DFT results

PET-OMat-S+D3(BJ) (machine-learned potential) gives Cd2Hg3Se5 [I-4m2] an atomic volume of 29.2 Å^3/atom.
PBEsol gives Ta3Nb2Fe [No. 65] (AFM, alternating (001) planes) an atomic volume of 16.3 Å^3/atom.
PBEsol predicts that TaNbS5 [No. 71] has an atomic volume of 23.9 Å^3/atom.
r²SCAN gives In2GaBN4 [No. 160] an atomic volume of 12.2 Å^3/atom.
r2SCAN+D3(BJ) predicts that C12H10I2CdN2O4 [P-1] has an atomic volume of 12.6 Å^3/atom.
HSE06 predicts that RbAlPH [No. 186] has an atomic volume of 21.7 Å^3/atom.
PBEsol predicts that Na2HfF6 [No. 71] has an atomic volume of 12.5 Å^3/atom.
r²SCAN predicts that hexagonal Co3N (AFM, alternating (0001) planes) has an atomic volume of 9.7 Å^3/atom.
vdW-DF2 gives PdRu6Sn4 [No. 156] (at 6 gigapascals) (remark: doubtful) an atomic volume of 18.0 Å^3/atom.
PBEsol predicts that Ir8Li3HgGe4 [No. 139] has an atomic volume of 13.7 Å^3/atom.
HSE06 gives Ba2SrP2O8 [No. 166] an atomic volume of 14.2 Å^3/atom.
EAM (force field) gives Co4Pd5PtNi2 [No. 1] (P1-ordered, unlike-pair fraction 35%) an atomic volume of 13.1 Å^3/atom.
rVV10 predicts that Sn4SSe6Te [P3m1] (+4.5% uniaxial strain along [11-20]) has an atomic volume of 27.6 Å^3/atom.
HSE06 predicts that fluorite TiO2 [Fm-3m] has an atomic volume of 9.1 Å^3/atom. When TiO2 (P42/mnm) is measured, the volume is 10.41 Å³/atom (diffraction).
MACE-MPA-0 (machine-learned potential) gives Ba2SrTi3O9 [No. 38] an atomic volume of 13.1 Å^3/atom.
rev-vdW-DF2 predicts that AlSbSe [P21/m] has an atomic volume of 29.2 Å^3/atom.
PBEsol predicts that FeB-type HfSi [Pnma] has an atomic volume of 16.8 Å^3/atom. In the lab, it shows a volume of 16.97 Å³/atom (diffraction).
MACE-MPA-0 (machine-learned potential) gives Cu2GaMnSe4 [No. 121] an atomic volume of 22.7 Å^3/atom.
SOGGA11 gives MgZrZn [No. 129] an atomic volume of 20.8 Å^3/atom.
PET-OMAD-S (machine-learned potential) predicts that In2Al4N3As3 [No. 8] has an atomic volume of 17.4 Å^3/atom.
HSE06 predicts that hcp Ru [P63/mmc] has an atomic volume of 13.2 Å^3/atom. As measured, it has a volume of 13.55 Å³/atom (diffraction).
PBEsol gives ordered CdPbSe1.5Te0.5 [No. 156] an atomic volume of 34.3 Å^3/atom.
SevenNet-l3i5+D3(BJ) (machine-learned potential) gives bromoform (CHBr3) [P63] (at 4.5 GPa) an atomic volume of 19.2 Å^3/atom.
r²SCAN predicts that YCuSnS3 [No. 11] ((001)-plane biaxial strain: -1.5%) has an atomic volume of 21.7 Å^3/atom.
PBEsol predicts that Co [No. 63] (ferromagnetic) has an atomic volume of 10.5 Å^3/atom. In experiments on Co (Fm-3m), the volume is 11.13 Å³/atom (291 K, diffraction).
r²SCAN gives Au3TaS3Te [No. 160] an atomic volume of 27.0 Å^3/atom.
MACE-MPA-0 (machine-learned potential) gives TiCuAl [No. 74] an atomic volume of 14.7 Å^3/atom.
MACE-MPA-0+D3(BJ) (machine-learned potential) predicts that Zr3PtS6Se2 [No. 156] ((0001)-plane biaxial strain: -1.5%) has an atomic volume of 21.5 Å^3/atom.
HSE06 gives La3Pd4Cu4 [Immm] (+1.5% uniaxial strain along [100]) an atomic volume of 19.9 Å^3/atom.
HSE06 predicts that Fe2Si8As3P5 [P1] (P1 order with 42% unlike pairs) has an atomic volume of 16.5 Å^3/atom.
HSE06+D3 gives CO2 [No. 60] an atomic volume of 15.5 Å^3/atom. When CO2 (Pa-3) is measured, the volume is 14.82 Å³/atom (150 K, diffraction).
PBEsol predicts that MoFe3 [No. 63] has an atomic volume of 11.9 Å^3/atom.